Experiment gives ZnMoO4 (P2/c) a band gap of 3.22 eV (wolframite) and an optical gap of 3.17 eV (at an unstated temperature, by optical absorption, on a powder of microcrystals). Experiment gives ZnMoO4 (P-1) a density of 4.34 g/cm³. At the HSE level, ZnMoO4 (space group P2/c) shows a calculated minimum direct energy gap of 3.78 eV, a calculated electronic band gap E_g with SOC included of 3.75 eV, a volumetric mass density of 5.67 g/cc and an E_compound − E_competing phases of 45 meV per atom.
In experiments on CdP2Si (I-42d), the smallest direct gap is 2.65 eV (298 K). At the r²SCAN level, CdP2Si (space group Pna21, no. 33) shows a calculated minimum direct energy gap of 1.97 eV.
According to r2SCAN+U+rVV10, Cl6TiW (space group P-31m, no. 162) has a calculated minimum direct energy gap of 1.70 eV.
At the HSE level, La8Ga2Ti2O19 (space group Pm) shows a calculated minimum direct energy gap of 4.29 eV, a calculated electronic band gap E_g with SOC included of 4.05 eV, a volumetric mass density of 5.57 g/cc and an E_compound − E_competing phases of 53 meV per atom.
According to HSEsol, Cu2ZnO2 (space group P41212) has a calculated minimum direct energy gap of 1.77 eV, a volumetric mass density of 6.30 g/cc and an E_compound − E_competing phases of 51 meV per atom.
According to HSE, Zn2Si5O12 (space group P21) has a calculated minimum direct energy gap of 5.81 eV.
According to HSE, MgIn3Sb3Te (space group R3m) has a calculated minimum direct energy gap of 0.90 eV.
According to HSE, BeCl2HK (space group Pnma, no. 62) has a calculated minimum direct energy gap of 6.71 eV.
According to HSE, CdS3Se3Zn5 (space group Pmc21, no. 26) has a calculated minimum direct energy gap of 2.55 eV, a volumetric mass density of 4.78 g/cc and an E_compound − E_competing phases of 24 meV per atom.
At the HSE level, NaSe2Ta (space group P63/mmc, no. 194) shows a calculated minimum direct energy gap of 1.72 eV.
According to HSE, InTiNbO6 (space group P42nm) has a calculated minimum direct energy gap of 3.66 eV.
At the r2SCANh level, CdLi4S4Zn (space group P-42m, no. 111) shows a calculated minimum direct energy gap of 3.55 eV, a volumetric mass density of 3.06 g/cc and an E_compound − E_competing phases of 92 meV per atom.